DFT results

PBE run on trigonal InGaAl₂N₄ [#156], +2% (11-20) biaxial strain finished: effective mass of electrons = 0.21 m_0
HSE03 run on rhombohedral barium metatitanate [#160], under an applied pressure of 3 GPa finished: theoretical band gap = 3.64 eV [expt.: BaTiO3 (perovskite): band gap 3.2 eV (approximate, undoped)]
r2SCAN+rVV10 run on monoclinic HfZrSe₂Te₂ [#6] finished: DOS within ~0.2 eV of EF = 0.158 states/eV per atom
GLLB-SC run on monoclinic Al₄AsSb₃ [#8], +0.75% (010) biaxial strain (remark: doubtful) finished: effective mass of electrons = 0.30 m_0
PBE run on hexagonal AuCuV₂Se₄ [#187], under an applied pressure of 10 GPa finished: cell parameter a = 3.176 Å, c lattice constant = 15.78 Å, density = 8.170 g/cc, mean NN distance = 2.364 Å, shortest bond length from V to its first coordination sphere = 2.416 Å, maximum first-shell bond length around vanadium = 2.428 Å
PBEsol run on cubic SrRuO3 [Pm-3m] (remark: not the ground state) finished: DOS within ~0.2 eV of EF = 0.484 states/eV per atom, spin polarization P close to the Fermi level = 3.54 %, maximum site-projected spin moment = 1.285 μB [expt.: SrRuO3 (Pnma): ordered moment 1.4 μB (for Ru, neutron powder diffraction)]
PET-MAD-S 1.6 (machine-learned potential) run on trigonal MgCd₂PAs [#156] finished: cell volume per atom = 21.5 Å³ per atom
rev-vdW-DF2 run on hexagonal AlBN₂ [#187] finished: theoretical band gap = 3.00 eV
PBE+U run on monoclinic YFe₃Ga₄O₁₂ [#5] finished: ΔEf = -2.11 eV per atom
LAK run on orthorhombic Sn₂PbSi [#25], +1.5% (001) biaxial strain finished: E(ε) − E(0) = 3.193 meV per atom, avg. in-plane stress (+ = tension) = 0.965 GPa
PBE run on monoclinic Ga₆AlN₇ [#12] finished: incompressibility = 216 GPa
LDA run on trigonal Ti₃NbAl₂C₂ [#164], ordering with P-3m1 symmetry, 17% of pairs unlike finished: cell volume per atom = 13.5 Å³ per atom
r2SCAN run on rhombohedral Ni₄P₃S₅ [#146] finished: DOS within ~0.4 eV of EF = 0.539 states/eV per atom
PBE run on monoclinic In₂O₃ (diindium trioxide) [#12] finished: ΔEf = -1.50 eV per atom [expt.: In2O3 (Ia-3): formation enthalpy -1.93 eV/atom (298 K)]
PBE run on rhombohedral CsTlPb₂F₆ [#146] finished: cell parameter a = 6.897 Å, c lattice constant = 16.41 Å, density = 6.380 g/cc, mean NN distance = 2.508 Å, shortest bond length from Cs to its first coordination sphere = 3.045 Å, maximum first-shell bond length around cesium = 3.193 Å
LDA run on tetragonal Hf₂Cd [#139] finished: DOS within ~0.2 eV of EF = 0.710 states/eV per atom, ⟨vF⟩ = 3.286 10⁵ m/s